Simulation summary

| crystal | symmetry | measured | theory | result |
|---|---|---|---|---|
| Sr2MgPb3 | Cm, monoclinic | - | r2SCAN | density 6.984 g/cm³; mean distance to the nearest neighbour 3.143 Å; lattice constant a 12.09 Å; lattice constant b 4.929 Å; lattice constant c 8.099 Å; β of the conventional cell 126.0 ° |
| Zr3As | I-4, tetragonal | - | r2SCAN | density 6.936 g/cm³; mean distance to the nearest neighbour 2.777 Å; lattice constant a 11.08 Å; lattice constant c 5.441 Å; mean distance from the As site to its 9 nearest neighbours 2.847 Å |
| Zn2MnWO6 | P2_1/c, monoclinic | - | PBEsol | density 7.334 g/cm³; mean distance to the nearest neighbour 1.952 Å; lattice constant a 5.191 Å; lattice constant b 5.202 Å; lattice constant c 9.283 Å; β of the conventional cell 122.8 ° |
| Cs2InH5 | P4/mmm, tetragonal | - | HSE06 | density 3.593 g/cm³; mean distance to the nearest neighbour 2.242 Å; lattice constant a 6.569 Å; lattice constant c 4.131 Å; mean distance from the H site to its first shell of neighbours 1.969 Å |
| SrZrBiSbO8 | Cm, monoclinic | - | HSE06 | density 6.425 g/cm³; mean distance to the nearest neighbour 2.041 Å; lattice constant a 6.863 Å; lattice constant b 7.248 Å; lattice constant c 6.625 Å; mean distance from the Bi site to its 4 nearest neighbours 2.085 Å |
| PuGa2 | P6/mmm, hexagonal | density = 9.77 g/cm³ (AlB2 type, X-ray), a = 4.248, c = 4.12 Å | PBEsol | density 10.97 g/cm³; mean distance to the nearest neighbour 2.763 Å; lattice constant a 4.509 Å; lattice constant c 3.297 Å; mean distance from the Ga site to its 3 nearest neighbours 2.603 Å |
| Zr5MoSi4 | P4/m, tetragonal | - | r2SCAN | density 6.160 g/cm³; mean distance to the nearest neighbour 2.603 Å; lattice constant a 6.915 Å; lattice constant c 3.746 Å; mean distance from the Mo site to its 4 nearest neighbours 2.719 Å |
| V5Mo4 | P-3m1, trigonal | - | r2SCAN | density 8.306 g/cm³; mean distance to the nearest neighbour 2.616 Å; lattice constant a 4.315 Å; lattice constant c 7.917 Å; mean distance from the V site to its first shell of neighbours 2.794 Å |